Calculated properties

At the PBE+D3(BJ) level, Sn4S3SeTe4 (space group P3m1) (+3.6% shear strain between [11-20] and [1-100]) (remark: doubtful: the average over energy may be far from the value at the Fermi level itself, and can even change the other way) shows a DOS within ~0.4 eV of EF of 0.397 states/eV per atom.

According to DFT-PBEsol, BaSr2Ti3O9 (space group P-3m1) (+0.75% biaxial strain in the (0001) plane) (remark: doubtful: the result may have an error that comes from the set-up or the analysis) has a direction-averaged hole mass mh (harmonic mean) of 1.208 m_0.

At the DFT (r2SCAN) level, LuYAl2O6 (space group P4/mmm) (at 6 GPa) shows an average volume per atom of 9.6 Å^3/atom.

According to DFT (r2SCAN), Zn2SnGeO6 (space group R3) (+1.5% biaxial strain in the (0001) plane, other dimensions held) (remark: doubtful: it includes the strain energy of another functional's geometry) has a ΔE vs. the undeformed cell of 24.49 meV atom⁻¹.

According to DFT (r2SCAN), FeCr2Se4 (space group C2/m) (+3% biaxial strain in the (010) plane) has an average volume per atom of 16.6 Å^3/atom.

At the DFT-PBE level, LaScSb4 (space group Amm2) shows an average volume per atom of 27.4 Å^3/atom.

According to PET-OMAD-S (machine-learned potential), TaSiC2 (space group P6_3mc) (at 5 GPa) has an average volume per atom of 11.9 Å^3/atom.

According to HSE06@PBE, Mg6CdZnSe8 (space group Cmmm) (-1% biaxial strain in the (100) plane) has a theoretical bandgap of 1.19 eV.

At the DFT (LDA) level, HfCoNiSi2 (space group I-4m2) (-2.4% biaxial strain in the (001) plane) shows a theoretical bandgap of 0.00 eV.

At the PET-MAD-S 1.6 (machine-learned potential) level, Al5PAs2Sb2 (space group Cm) (+2.4% uniaxial strain along [001], other dimensions held) shows a ΔE vs. the undeformed cell of 5.447 meV atom⁻¹ and a uniaxial stress (+ tensile, − compressive) of 2.898 GPa.

According to DFT-PBEsol, HfSiCSn (space group P3m1) has a formation energy per atom of 0.39 eV atom⁻¹.

According to PBE+D3(BJ), CaAgAs (space group P-62m) (+0.8% biaxial strain in the (0001) plane) has a frequency of the lowest Γ-point optical mode (negative values denote imaginary frequencies) of 77.46 cm^-1.

According to AM05, MnRu3Pt2Pd2 (space group Pmmm) (remark: not the ground state; doubtful: it includes the strain energy of another functional's geometry) has a formation energy per atom of 0.02 eV atom⁻¹.

At the PET-OMat-S (machine-learned potential) level, Th2Pd (space group I4/mcm) shows an average volume per atom of 26.8 Å^3/atom. Measurements on it find a volume of 26.55 Å³/atom (diffraction).

According to MS2, AuCu3Sn4 (space group C2/m) (+4.5% shear strain between [010] and [100]) has a theoretical bandgap of 0.00 eV.

At the DFT (r2SCAN) level, In2PAs (space group P3m1) shows a direction-averaged hole mass mh (harmonic mean) of 0.156 m_0.